crystal & space group & system & method & remark & result & experiment \\
\hline
KCl & Pm3̄m & - & LDA & - & one-third of the trace of the high-frequency dielectric tensor 2.829; isotropically averaged refractive index n(λ → ∞) 1.682; refractive index difference ne − no 0.000 & KCl (Fm-3m): electronic permittivity = 2.19; KCl (sylvite): refractive index = 1.49 (infrared window) \\
InGaBi2 & P-4m2 & Sn substituting for Ga, 25% Sn & WC & - & density of states within about 0.4 eV of the Fermi energy 0.319 states/eV per atom & - \\
ZrTiSi2Ge2 & P2 & Sc substituting for Zr (next to 6 Ge and 4 Si), 1 in 4 & PW91 & - & density of states within about 0.4 eV of the Fermi energy 0.385 states/eV per atom & - \\
zinc-blende GaP & F-43m & Se substituting for P, 1 in 16 & PBE & - & a 5.537 angstrom; ⟨dNN⟩ (dopant site, 4-fold coordination) 2.563 angstrom; relative change in mean atomic volume 1.975 % & - \\
epsilon-TiO(101̄0) surface & - & slab thickness = 15.6 Å & r2SCAN & - & vacuum work function 3.90 eV & TiO (phase not stated): work function = 4.7 eV (photoemission spectroscopy) \\
Si₂CGe & P3m1 & - & WC & - & mean atomic volume 15.3 A^3/atom & - \\
In5As4Sb & I-4 & - & PBE & - & computed HOMO-LUMO gap 0.000 eV & - \\
TlGaS2 & P3m1 & sheet, 1 layer & PBE+D3(BJ) & doubtful & E_vac − E_VBM 6.54 eV & - \\
VHfS₄ & C2/m & nanosheet, 1-layer slab & PBE & - & vacuum work function 5.86 eV & - \\
rocksalt SnSe(110) surface & Fm3̄m & slab thickness = 4.2 Å & PBEsol & - & surface formation energy 0.24 J m-2 & - \\
ordered Ga₀.₄Al₀.₆P(010) surface & Cm & slab thickness = 3.9 Å & PBEsol & - & surface formation energy 0.77 J m-2 & - \\
PbHgSeTe & P63mc & sheet, 1 layer & LAK & - & computed direct band gap 0.629 eV & - \\
SnHfS₄ & P3̄m1 & V_Hf[0] defect, 24-atom simulation cell & PBE & - & total magnetic moment per cell 1.926 Bohr magnetons; maximum atom-resolved spin moment 0.486 Bohr magnetons & - \\
Sn2GeSi & R3m & - & HSE06 & - & computed electronic band gap 0.22 eV & - \\
Zn2STe & R3m & (11-20) surface, 4.0 Å film & PBEsol & - & E_vac − E_VBM 5.73 eV & - \\
NiSiAs & F4̄3m & Sn_Si defect, 1 of 8 replaced & PBEsol & - & substitution energy 0.40 eV & - \\